First-principles data

When trigonal Cs6OTe2 (P-3m1) is calculated with AK13, the direction-averaged optical dielectric constant is 3.460, the mean long-wavelength refractive index is 1.860 and the birefringence Δn (n_e − n_o) is -0.017. When Hf2ZrMoC4 (Pmmm) is calculated with PET-OMat-S (machine-learned potential), the G_Hill is 173.3 GPa, the Young's modulus (Voigt–Reuss–Hill average) is 422.1 GPa, the Poisson's ratio (Voigt–Reuss–Hill average) is 0.218, the polycrystalline P-wave velocity is 6.853 km/s, the polycrystalline shear wave velocity is 4.116 km/s and the Debye temperature from elastic constants is 591.8 K. When tetragonal YScSbAsO8 (I-4m2) is calculated with HSE06+BSE, the electron–hole binding energy of the lowest direct excitonic state is 0.945 eV, the first bright exciton energy E_X is 4.020 eV and the BSE refractive index at 589 nm is 1.998. When cubic TiV3CN3 (Pm-3m) is calculated with PBEsol (remark: without LO-TO splitting), the top zone-centre optical mode is 605 cm⁻¹. When YPt3P (P4mm) is calculated with HSE06, the near-Fermi-level density of states (DOS, window half-width ≈ 0.2 eV) is 0.329 states/eV per atom, the G_Hill is 78.69 GPa, the Young's modulus (Voigt–Reuss–Hill average) is 206.6 GPa, the single-crystal elastic constant C11 is 260.4 GPa, the single-crystal elastic constant C12 is 145.2 GPa and the single-crystal elastic constant C13 is 129.0 GPa. We ran WC on orthorhombic InGa3As4 (Amm2) (remark: doubtful: the gap is so narrow that the bands may be crossed or inverted) and found that its calculated E_g is 0.03 eV. In experiments on In0.25Ga0.75As (alloy, F-43m), the band gap is 1.18 eV (film, strained on GaAs, optical measurement). When triclinic MgCdZnS3 (P1) (on the lattice of MgCdZnSe3) is calculated with GW (G0W0@PBE), the calculated minimum direct band gap is 2.681 eV. We ran r2SCAN on monoclinic RbAuO2 (C2/m) and found that its E_onset (α = 10 μm⁻¹) is 3.479 eV, its optical reflectance for 589 nm light is 15.08 %, its index of refraction n for 589 nm light is 2.269, its extinction coefficient at 589 nm is 0.031, its index of refraction n for 193 nm light is 1.757 and its extinction coefficient at 193 nm is 0.963. When orthorhombic Hf2TaNbGe2 (Immm) (+4.5% shear strain between [001] and [010]) is calculated with PBEsol, the near-Fermi-level density of states (DOS, window half-width ≈ 0.2 eV) is 0.466 states/eV per atom, the E(ε) − E(0) is 9.038 meV per atom and the σ_shear is 3.571 GPa. We ran r2SCAN on hexagonal NiSn (P63/mmc) (remark: without LO-TO splitting) and found that its top zone-centre optical mode is 257 cm⁻¹. When Rh5Pt (Cmmm) is calculated with HSE06, the formation enthalpy is -0.02 eV/atom. When zircon-type gadolinium(III) arsenate is calculated with SOGGA11, the average volume per atom is 14.9 A^3/atom. We ran HSE06 on BaRh (P63/mmc) and found that its bulk modulus B is 48 GPa. When orthorhombic SrTi2N3 (Immm) is calculated with r2SCAN, the average volume per atom is 12.5 A^3/atom. We ran PET-OMAD-S (machine-learned potential) on cubic MgLaCu2 (Fm-3m) and found that its average volume per atom is 19.9 A^3/atom. When cubic zinc monosulfide is calculated with HSE06, the calculated minimum direct band gap is 3.386 eV. In the lab, it shows a band gap of 3.6 eV (β, 0 K). We ran DD-RSH-CAM on beta-carborundum (+2.25% shear strain between [110] and [001]) and found that its calculated minimum direct band gap is 5.833 eV. As measured, unstrained SiC (cubic, F-43m) has a smallest direct gap of 6.0 eV (300 K). When rhombohedral cesium triiodogermanate is calculated with r2SCAN, the softest optical mode frequency at q = 0 (negative if unstable) is 25.91 cm⁻¹. When Na2CaHfTe4 (P2/m) is calculated with rev-vdW-DF2, the average volume per atom is 30.0 A^3/atom. We ran HSE12s+SOC on monoclinic SrNi3ZnAl (P2/m) and found that its average volume per atom is 15.9 A^3/atom. We ran PET-OMAD-S (machine-learned potential) on tetragonal Zr2Si2TeSe (P4mm) (+1% biaxial strain in the (110) plane) and found that its softest optical mode frequency at q = 0 (negative if unstable) is 88.87 cm⁻¹. We ran vdW-DF-cx on trigonal Sn3S2Se2Te2 (P3m1) (remark: doubtful: it includes the strain energy of another functional's geometry) and found that its formation enthalpy is -0.31 eV/atom. We ran PBEsol on tetragonal ZrIr2Ni (P4/mmm) and found that its bulk modulus B is 259 GPa. When tetragonal Ba2LaNbO6 (I4/m) is calculated with MACE-MPA-0+D3(BJ) (machine-learned potential), the average volume per atom is 16.4 A^3/atom. Measurements on Ba2LaNbO6 (C2/m) find a volume of 16.10 Å³/atom (diffraction). When orthorhombic Ca2ThS4 (Cmmm) (-3% uniaxial strain along [001]) is calculated with LDA, the E(ε) − E(0) is 6.971 meV per atom and the uniaxial normal stress (compression negative) is -2.833 GPa. We ran r2SCAN on hexagonal V2AlO (P63/mmc) and found that its near-Fermi-level density of states (DOS, window half-width ≈ 0.2 eV) is 0.718 states/eV per atom. When orthorhombic FrCuS (Cmcm) is calculated with r²SCAN+rVV10, the formation enthalpy is -0.89 eV/atom. We ran PBEsol on trigonal MgCd3Zn2Se6 (P3m1) and found that its softest optical mode frequency at q = 0 (negative if unstable) is 22.64 cm⁻¹. When orthorhombic barium tin tetrafluoride (BaSnF4) (Amm2) is calculated with SG4, the calculated minimum direct band gap is 4.322 eV. We ran LDA on monoclinic SrCaY2Au4Zn4 (C2/m) (remark: doubtful: the average over energy may be far from the value at the Fermi level itself, and can even change the other way) and found that its near-Fermi-level density of states (DOS, window half-width ≈ 0.4 eV) is 0.623 states/eV per atom. We ran evGW0@r²SCAN on MgHgO2 (R-3m) (at 8 GPa) and found that its calculated E_g is 3.02 eV. We ran PBEsol on orthorhombic LaBiAl2O6 (Imm2) and found that its direction-averaged optical dielectric constant is 5.752 and its mean long-wavelength refractive index is 2.398.